DFT results

Compound; Space group; Method; Result; experiment
MoP; Pnma, no. 62; HSE; volume 14 Å3/atom; MoP (P-6m2): volume 14.35 Å³/atom (diffraction)
Pb₂Nb₂O₇; C2/m, no. 12; GGA-PBEsol; conduction-band effective mass 0.64 m₀; -